DFT results

Crystal & Symmetry & Case & Functional & Remark & Result & experiment \\
\hline
C6H18BGaO & P21/c & at 0.5 GPa & optB88-vdW & - & electron effective mass m* 0.90 m_e & - \\
SrRuTeO$_{6}$ & P312, No. 149 & - & DFT-r2SCAN & - & formation energy from the elements -1.8 eV atom⁻¹ & - \\
Sc$_{2}$VAsO$_{8}$ & Amm2, No. 38 & - & rMS-RPBEl & - & strong-absorption onset (α = 10 μm⁻¹) 4.136 eV; reflectance R at λ = 589 nm 12.61 %; real refractive index (589 nm) 2.101; extinction coefficient at 589 nm 0.000; real refractive index (193 nm) 2.182; extinction coefficient at 193 nm 1.068 & - \\
Ca$_{2}$ZnCuO$_{4}$ & Cmmm, No. 65 & - & DFT-PBEsol & - & reflectance R at λ = 589 nm 22.15 %; real refractive index (589 nm) 1.784; extinction coefficient at 589 nm 1.190; real refractive index (193 nm) 1.916; extinction coefficient at 193 nm 0.661 & - \\
RbZnBi & P4/nmm & - & PET-MAD-S 1.6 (machine-learned potential) & - & C$_{44}$ 10.17 GPa; Poisson's ratio ν$_{H}$ in the Hill approximation 0.243; longitudinal acoustic velocity (polycrystalline average) 2.404 km s⁻¹; polycrystalline transverse sound velocity 1.401 km s⁻¹; Debye temperature from elastic wave velocities 144.1 K & - \\
C$_{2}$H$_{6}$Cd & P2$_{1}$/c, No. 14 & - & optB86b-vdW & doubtful & harmonic average of the effective mass of holes over crystal directions 1.722 m_e & - \\
Fe2Co5Ni & I4/mmm & -3% uniaxial strain along [001] & DFT-PBEsol & - & calculated band-gap energy 0.0 eV & - \\
Mg$_{6}$TiO$_{8}$ & Fm-3m, No. 225 & -1% uniaxial strain along [001] & DFT-HSE06 & doubtful & electron effective mass m* 2.82 m_e & - \\
Cd$_{4}$Ga$_{6}$O$_{12}$S & I-43m, No. 217 & - & DFT-r2SCAN & - & reflectance R at λ = 589 nm 10.55 %; real refractive index (589 nm) 1.962; extinction coefficient at 589 nm 0.000; real refractive index (193 nm) 1.694; extinction coefficient at 193 nm 0.568 & - \\
Ba4CaTe5 & R-3m & +3% biaxial strain in the (0001) plane, other dimensions held & DFT-r2SCAN & - & calculated band-gap energy 2.0 eV & - \\
MgSiO$_{3}$ post-perovskite & - & -2% biaxial strain in the (001) plane & DFT-HSE06 & - & longest Si bond length in the first coordination shell 1.796 angstrom; relative change in the (001) interplanar spacing 0.820 % & - \\
In$_{2}$Al$_{5}$Sb$_{6}$As & R3m, No. 160 & -4.5% biaxial strain in the (0001) plane, other dimensions held & DFT-HSE06 & doubtful: two programs disagree under PBEsol & E$_{strain}$ 55.39 meV atom⁻¹ & - \\
Pb7Se3Te4 & R-3m & +0.8% uniaxial strain along [0001] & GFN1-xTB (tight binding) & - & E$_{strain}$ 0.261 meV atom⁻¹; uniaxial normal stress (compression negative) 0.384 GPa & - \\
C-type Lu$_{2}$Si$_{2}$O$_{7}$ & - & - & r²SCAN+rVV10+SOC & - & mean atomic volume 12 A^3/atom & volume 12.51 Å³/atom (293 K, diffraction) \\
NbCr$_{3}$C$_{4}$ & Pm-3m, No. 221 & - & SCAN+rVV10 & doubtful & mean atomic volume 10 A^3/atom & - \\
EuNiGe$_{3}$ & I4mm, No. 107 & - & DFT-PBEsol & - & formation energy from the elements -0.6 eV atom⁻¹ & - \\